germanium oxide (GeO2) (P2_1/c, No. 14) by a learned potential, at 300 K with vibrations, on a structure that the potential relaxed and DFT didn't → finite-temperature volume V at 300 K (MLIP, vibrations included) 9.09 Å^3/atom [observed: GeO2 (P42/mnm): volume 9.23 Å³/atom (diffraction)]
TcMoP2 (P-6m2, No. 187) by a learned potential, at 300 K with vibrations, on a structure that the potential relaxed and DFT didn't → finite-temperature volume V at 300 K (MLIP, vibrations included) 14.09 Å^3/atom